First-principles data

| formula | symmetry | system | functional | remark | result | measured |
|---|---|---|---|---|---|---|
| ordered W0.5Mo0.5Ge0.5Si1.5(110) surface | P4mm | 9.1 Å film | PBEsol | - | work function 4.37 eV | - |
| chalcopyrite BeSnAs2(110) surface | I-42d | 4.0 Å film | r2SCAN+rVV10 | - | ionization potential 5.38 eV | - |
| SnHfO4 | Cmmm | Sb substituting for Hf, 1 in 4 | PET-MAD-S 1.6 (machine-learned potential) | - | substitution energy 7.33 eV | - |
| TaVO5 | P21/m | (010) surface, 3.7 Å film | PBEsol | - | electron affinity 5.03 eV | - |
| ordered In0.5Ga0.5Sb | P3m1 | - | PBEsol | - | lattice constant a 4.447 Å; lattice constant c 7.346 Å; density 5.650 g/cm³; mean distance to the nearest neighbour 2.695 Å; shortest distance between two atoms 2.655 Å | - |
| TaPbS2 | P63/mmc | - | r2SCAN | - | density of states within about 0.4 eV of the Fermi level 0.305 states/eV per atom | - |
| Li4GeS3O | Cmc21 | - | rSCAN | doubtful: it includes the strain energy of another functional's geometry | energy of formation -1.40 eV per atom | - |
| ordered In0.5Al1.5O3 | R3 | neutral Li interstitial defect (Li_i), 40-atom cell | PBE | - | largest shift of a host atom 0.247 Å | - |
| D024 TiNi3(0001) surface | - | 18.7 Å film | EAM (force field) | - | surface energy 1.73 J/m² | - |
| Ni | - | - | PBEsol | - | density of states within about 0.4 eV of the Fermi level 1.522 states/eV per atom; spin polarisation near the Fermi level -66.34 %; largest spin moment on one atom 0.636 μB; Drude plasma energy (mean over directions) 7.205 eV; resistivity times mean free path, ρλ (mean over directions) 3.906 10⁻¹⁶ Ω m² | ordered moment 0.62 μB (for Ni, neutron scattering), plasma energy 4.9 eV; Ni (Fm-3m): product of resistivity and mean free path 18.3 10⁻¹⁶ Ω m² (film, 295 K, by Fuchs' model, Fuchs-Sondheimer fit of resistivity against thickness) |
| GaAl2N3 | P3m1 | P replacing N (P_N) (site 5 of 6), 1 in 24 | HSE06@PBE | - | calculated widest gap near the Fermi level 2.805 eV; calculated gap between filled and empty levels 2.805 eV | GaAl2N3 (alloy, P63mc): band gap 4.87 eV (film, optical transmittance and reflectance) |
| Si2CGe | R3m | neutral antisite Si on the Ge sublattice (Si_Ge) (site 1 of 2), 32-atom cell | LDA | - | mean outward shift of the defect site's first shell of neighbours -0.040 Å; largest shift of a host atom 0.069 Å | - |
| ordered CdTe0.25Se0.75 | P-43m | - | SevenNet-l3i5 (machine-learned potential) | - | energy of formation -0.58 eV per atom | - |
| Co(111) surface | Fd-3m | 9.4 Å film | r2SCAN+rVV10 | - | density of states within about 0.2 eV of the Fermi level 0.999 states/eV per atom; spin polarisation near the Fermi level -71.02 %; largest spin moment on one atom 2.069 μB | - |
| WMoSi2 | P-6m2 | neutral Si-on-W antisite, 36-atom cell, from the pure elements | PBE | - | defect formation energy 2.46 eV | - |
| AlAg3 | Pm-3m | - | MACE-MPA-0 (machine-learned potential) | - | elastic Debye temperature 226.7 K | - |
| W2MoN3 | P-6m2 | Ti replacing W (Ti_W), 1 in 8 | r2SCAN | - | lattice constant a 2.862 Å; lattice constant c 8.613 Å; mean distance from the doped site to its 6 nearest neighbours 2.164 Å; change in volume per atom -0.552 % | - |
| ordered NiGe0.5Si0.5 | P21/m | - | PBEsol | doubtful: it includes the strain energy of another functional's geometry | energy of formation -0.46 eV per atom | - |
| ordered Hf0.25Zr0.75N | Pm-3m | neutral Zr-site vacancy (V_Zr), 32-atom cell, from the pure elements | PBEsol | - | defect formation energy 3.42 eV | - |
| greenockite (CdS) | - | (11-20) face, 6.2 Å film | PBEsol | - | ionization potential 6.09 eV | CdS (P63mc): ionisation energy 7.21 eV |
| Ba2ScNbO6 | P4/mmm | - | LDA | - | volume 13.4 Å³ per atom | - |
| ordered NbMoSe2.5Te1.5 | Pm | neutral Mo-site vacancy (V_Mo) (site 1 of 2), 24-atom cell | PBE+D3(BJ) | doubtful: the average over energy may be far from the value at the Fermi level itself, and can even change the other way | density of states within about 0.4 eV of the Fermi level 0.662 states/eV per atom | - |
| RuPtO4(100) surface | Cmmm | 6.4 Å film | PBE | - | mean distance to the nearest neighbour 1.960 Å; distance between the film's outermost nuclei 5.824 Å; shortest distance between two atoms 1.876 Å | - |
| SnHf2SiO8 | Imm2 | neutral Hf vacancy (site 1 of 2), 24-atom cell, from the pure elements | PBE | doubtful: it includes the strain energy of another functional's geometry | defect formation energy 15.69 eV | - |